We ran PBE on CoBC in P-6m2 and found that its density of states within about 0.2 eV of the Fermi level is 1.016 states/eV per atom, its mean Fermi velocity is 1.921 10⁵ m/s, its spin polarisation near the Fermi level is -87.20 % and its largest spin moment on one atom is 1.581 μB.
When the titanium silicide TiSi in Cmmm is calculated with r2SCAN, the density of states within about 0.2 eV of the Fermi level is 0.542 states/eV per atom.
When Mn6Hg2CN in P4/mmm is calculated with revPBE, the density of states within about 0.2 eV of the Fermi level is 0.560 states/eV per atom, the spin polarisation near the Fermi level is -38.92 % and the largest spin moment on one atom is 3.285 μB.
We ran PBE on the samarium aluminum germanide SmAlGe in I41md and found that its density of states within about 0.2 eV of the Fermi level is 2.738 states/eV per atom, its spin polarisation near the Fermi level is 87.34 % and its largest spin moment on one atom is 5.414 μB.
When beta-brass (CuZn) is calculated with PBEsol, the density of states within about 0.2 eV of the Fermi level is 0.244 states/eV per atom and the mean Fermi velocity is 12.87 10⁵ m/s.
When Si2CGe in P-4m2 (-1% biaxial strain in the (001) plane) is calculated with LDA, the density of states within about 0.2 eV of the Fermi level is 0.220 states/eV per atom, the energy relative to the unstrained cell is 2.287 meV/atom and the mean in-plane stress, positive in tension is -2.284 GPa.
We ran PBEsol on the strontium tantalum telluride SrTaTe3 in P63/mmc (on the lattice of BaTaTe3) and found that its density of states within about 0.2 eV of the Fermi level is 0.440 states/eV per atom.
We ran RPBE on the strontium ruthenium oxide SrRuO3 in I4/mcm and found that its density of states within about 0.2 eV of the Fermi level is 0.415 states/eV per atom, its spin polarisation near the Fermi level is -38.43 % and its largest spin moment on one atom is 1.304 μB. Experimentally, SrRuO3 (Pnma) has an ordered moment of 1.4 μB (for Ru, neutron powder diffraction).
We ran rev-vdW-DF2 on a sheet of WAsBr (+0.5% biaxial strain in its plane) (remark: doubtful) and found that its density of states within about 0.2 eV of the Fermi level is 0.284 states/eV per atom.
We ran r2SCAN on rutile NbO2 in P42/mnm and found that its density of states within about 0.2 eV of the Fermi level is 0.455 states/eV per atom.
We ran PBEsol on rock-salt NbC in Fm-3m (+1.6% biaxial strain in the (001) plane) and found that its density of states within about 0.2 eV of the Fermi level is 0.373 states/eV per atom, its mean Fermi velocity is 7.995 10⁵ m/s, its energy relative to the unstrained cell is 12.90 meV/atom and its mean in-plane stress, positive in tension is 11.66 GPa.
We ran LDA on PtAl2 in Fm-3m (on the lattice of PtIn2) and found that its density of states within about 0.2 eV of the Fermi level is 0.446 states/eV per atom and its mean Fermi velocity is 9.355 10⁵ m/s.
We ran PBE on the barium titanium tantalum oxide Ba2TiTaO6 in P4/mmm (+1% biaxial strain in the (001) plane) and found that its density of states within about 0.2 eV of the Fermi level is 0.244 states/eV per atom, its energy relative to the unstrained cell is 2.566 meV/atom and its mean in-plane stress, positive in tension is 3.307 GPa.
We ran WC on delta-TiH2 and found that its density of states within about 0.2 eV of the Fermi level is 0.583 states/eV per atom and its mean Fermi velocity is 1.900 10⁵ m/s.
When PtNi3Si4 in P4/mmm (on the lattice of PtNi3Ge4) is calculated with LDA, the density of states within about 0.2 eV of the Fermi level is 0.476 states/eV per atom.
We ran PBEsol on Mn3Fe3Ga2 in C2/m (+2.4% biaxial strain in the (010) plane) and found that its density of states within about 0.2 eV of the Fermi level is 0.937 states/eV per atom, its spin polarisation near the Fermi level is 1.32 %, its largest spin moment on one atom is 1.974 μB, its energy relative to the unstrained cell is 3.287 meV/atom and its mean in-plane stress, positive in tension is 1.526 GPa.